First-principles data

Compound & Symmetry & Case & expt. & Method & Electron work function [eV] \\
\hline
Rh2ZnAl & Fm-3m & (210) surface & - & DFT-r2SCAN & 4.33 \\
(010) Ir$_{2}$Nb$_{3}$B$_{4}$ surface & Immm, orthorhombic & - & - & DFT-r2SCAN & 4.81 \\
(02-21) AlGa$_{2}$Ni$_{2}$ surface & P-3m1, trigonal & spin-restricted & - & DFT-PBEsol & 4.32 \\
(01-18) Au$_{4}$Cu surface & R-3m, rhombohedral & - & - & DFT-r2SCAN & 5.07 \\
(10-10) Co$_{2}$Mn$_{3}$As$_{5}$ surface & P6$_{3}$/mmc, hexagonal & - & - & DFT-r2SCAN & 4.96 \\
(20-23) tantalum nitride surface & P6$_{3}$/mmc, hexagonal & - & TaN (phase not stated): work function 4.3 eV (film, approximate, gate metal) & DFT-r2SCAN & 3.78 \\
(102) Hf$_{2}$MgN$_{3}$ surface & Pnma, orthorhombic & - & - & DFT-r2SCAN & 2.15 \\
(001) Nb$_{8}$Rb$_{3}$O$_{12}$ surface & I4/mmm, tetragonal & - & - & DFT-PBEsol & 1.53 \\
(111) Pd$_{6}$K$_{2}$Si surface & Fm-3m, cubic & - & - & DFT-r2SCAN & 3.10 \\
TiPd5Au4 & Cmmm & (010) surface & - & DFT-r2SCAN & 5.19 \\
(001) ZrSc$_{4}$N$_{5}$ surface & I4/m, tetragonal & - & - & r2SCAN+rVV10 & 2.42 \\
Nb2IF4 & Im-3m & (100) surface & - & r2SCAN+rVV10 & 4.61 \\
(112) Ga$_{4}$CuLi$_{2}$ surface & P4/mmm, tetragonal & - & - & DFT-r2SCAN & 3.81 \\
(101) Rh$_{2}$BaP$_{4}$ surface & Fddd, orthorhombic & - & - & DFT-r2SCAN & 3.80 \\
(331) In$_{3}$Cu$_{7}$Pt$_{8}$ surface & Cmmm, orthorhombic & - & - & r2SCAN+rVV10 & 5.00 \\
(100) Y$_{4}$Sb$_{3}$O surface & I-42d, tetragonal & - & - & DFT-r2SCAN & 4.40 \\
Sc2InO & Cmcm & (131) surface & - & r2SCAN+rVV10 & 3.94 \\
Ca3PbO & P63/mmc & (11-21) surface & Ca3PbO (Pm-3m): work function 3.5 eV (single crystal, (001) face, UPS) & DFT-r2SCAN & 2.55 \\
(110) ZnOsWMg surface & F-43m, cubic & - & - & DFT-r2SCAN & 4.45 \\
CaRh2Zn3 & P6/mmm & (11-20) surface & - & DFT-PBEsol & 4.24 \\
(0001) Ti$_{15}$S$_{28}$ surface & R32, rhombohedral & - & - & r2SCAN+rVV10 & 5.66 \\
Sr3Ca2As3 & P63/mcm & (0001) surface & - & DFT-r2SCAN & 1.87 \\
(0001) CoFe$_{3}$Ti$_{4}$ surface & R-3m, rhombohedral & - & - & DFT-r2SCAN & 3.91 \\
(112) Hf$_{2}$Sb surface & I4/mmm, tetragonal & - & - & DFT-r2SCAN & 3.94 \\